DFT-HSE06 run on Au2PtMgO4 (space group P2/m, no. 10) finished: calculated band-gap energy = 0.76 eV
DFT-HSE06 run on Cs2VCl4 (space group I4/mmm) finished: calculated band-gap energy = 4.07 eV
DFT-HSE06 run on TlSO5H (space group P1, no. 1) finished: calculated band-gap energy = 3.14 eV
DFT-HSE06 run on VNCl4 (space group P-1) finished: calculated band-gap energy = 2.62 eV
DFT-HSE06 run on TlMnCr2O8 (space group C2/m) finished: calculated band-gap energy = 2.63 eV
DFT-r2SCAN run on Ti3Hf (space group Pmmn, no. 59) finished: calculated band-gap energy = 0.00 eV
DFT-HSE06 run on MgRaGe (space group P4/nmm, no. 129) finished: calculated band-gap energy = 0.00 eV
DFT-HSE06 run on C14H10F2O4S2 (space group P-1) finished: calculated band-gap energy = 3.22 eV
DFT-HSE06 run on ZrRb2TeS2 (space group Cmcm, no. 63) finished: calculated band-gap energy = 1.96 eV
DFT-HSE06 run on KCaRu2O8 (space group P-3m1) finished: calculated band-gap energy = 0.00 eV
DFT-r2SCAN run on K2ZrIrO6 (space group Fm-3m) finished: calculated band-gap energy = 0.00 eV
DFT-HSE06 run on Th2CeLi3Te6 (space group C2/m, no. 12) finished: calculated band-gap energy = 0.00 eV
DFT-HSE06 run on C24H26N4O6S2 (space group P-1, no. 2) finished: calculated band-gap energy = 2.62 eV
DFT-r2SCAN run on Sr2PdCuAl4 (space group Amm2) finished: calculated band-gap energy = 0.00 eV
DFT-HSE06 run on PNH2F2 (space group P21/c) finished: calculated band-gap energy = 5.78 eV
DFT-HSE06 run on Na2SbSO4F3 (space group Cmce, no. 64) finished: calculated band-gap energy = 5.99 eV
DFT-HSE06 run on C16H16N4O (space group P-1) finished: calculated band-gap energy = 3.06 eV
DFT-HSE06 run on Ag3RbSeS (space group C2/m, no. 12) finished: calculated band-gap energy = 0.92 eV
DFT-HSE06 run on PdY6Se5 (space group C2/m, no. 12) finished: calculated band-gap energy = 0.00 eV
DFT-HSE06 run on CeTe2 (space group P4/nmm, no. 129) finished: calculated band-gap energy = 0.00 eV
DFT-HSE06 run on C12H14ClNO2S (space group P-1, no. 2) finished: calculated band-gap energy = 4.02 eV
DFT-r2SCAN run on Mo3V3Ti (space group P-1, no. 2) finished: calculated band-gap energy = 0.00 eV
DFT-HSE06 run on Sr2LiGe3 (space group Pnnm, no. 58) finished: calculated band-gap energy = 0.00 eV
DFT-HSE06 run on TaHS2 (space group R3m, no. 160) finished: calculated band-gap energy = 2.75 eV
DFT-r2SCAN run on Al2CuRu (space group Cmme, no. 67) finished: calculated band-gap energy = 0.00 eV
DFT-r2SCAN run on ZnMgO2 (space group R-3m, no. 166) finished: calculated band-gap energy = 2.47 eV [expt.: ZnMgO2 (alloy, P63mc): band gap = 4.5 eV (film)]
DFT-HSE06 run on NaSeO2 (space group P2/c, no. 13) finished: calculated band-gap energy = 2.68 eV
r²SCAN+rVV10 run on Ag2Te3Se4 (space group C2/c, no. 15) finished: calculated band-gap energy = 0.00 eV
DFT-HSE06 run on SnCs2ICl3 (space group I4mm, no. 107) finished: calculated band-gap energy = 2.05 eV
DFT-r2SCAN run on PuMgBe2H8 (space group P-3) finished: calculated band-gap energy = 0.00 eV
GW (G0W0@r²SCAN) run on NiO (space group Fm-3m) finished: calculated band-gap energy = 3.66 eV [expt.: band gap = 4.0 eV (rocksalt (cubic))]
DFT-r2SCAN run on LaNiRhSnP (space group P4/nmm) finished: calculated band-gap energy = 0.00 eV